DFT results

DFT-PBEsol gives Pd2Ta5 (space group #139) (+1.6% biaxial strain in the (001) plane) a V/N of 17.0 A^3/atom.
DFT-r2SCAN predicts that RhTa (space group #123) has a V/N of 15.6 A^3/atom.
r²SCAN+D3(BJ) gives Ga2MgSiN4 (space group #121) (at 3 GPa) a V/N of 10.7 A^3/atom.
PET-MAD-S 1.6 (machine-learned potential) gives WY6O12 (space group #148) (-1.2% uniaxial strain along [0001]) a V/N of 13.4 A^3/atom. As measured, unstrained WY6O12 (R-3) has a volume of 13.45 Å³/atom (diffraction).
rigid-ion Morse (force field) predicts that spinel Mg2GeO4 (+3.6% uniaxial strain along [001]) has a V/N of 10.5 A^3/atom. Experimentally, unstrained Mg2GeO4 (Fd-3m) has a volume of 10.01 Å³/atom (diffraction).
MS-B86bl gives Al8Rh3Ni (space group #221) a V/N of 16.3 A^3/atom.
SG4 gives SnHgAg2STe3 (space group #8) (at 4 GPa) a V/N of 26.9 A^3/atom.
AM05 predicts that Si3GeC4 (space group #215) has a V/N of 10.7 A^3/atom.